Computed values

TiZrO4 (space group I-4m2), under biaxial strain of +1% in the (001) plane | GW (G₀W₀@PBE) | calculated E_g (direct) 3.965 eV [lab value: unstrained TiZrO4 (alloy, Pbcn): band gap = 3.65 eV (diffuse reflectance at room temperature)]
LiCdH2 (space group P4/mmm) | LAK | density of electronic states g(E) within roughly 0.2 eV on either side of the Fermi level 0.174 states/eV per atom | average Fermi velocity 8.619 10⁵ m/s
GaInTeSe (space group P2/m), ε_[001] = +0.8%, uniaxial | PET-MAD-S 1.6 (machine-learned potential) | E_strained − E_unstrained 0.228 meV per atom | uniaxial stress σ (positive in tension) 0.358 GPa
PbCl2, two-dimensional (2D) nanosheet | PBE0@PBE | calculated bandgap energy 4.73 eV